We ran DFT-LDA on the bismuth oxide BiO2 (#141) and found that its volume is 17 Å³/atom. In experiments on BiO2 (P21/m), the volume is 23.80 Å³/atom (298 K, diffraction).
We ran optB86b-vdW on NbMo5N3 (P3m1) and found that its density of states within about 0.2 eV of the Fermi level is 0.558 states/eV per atom.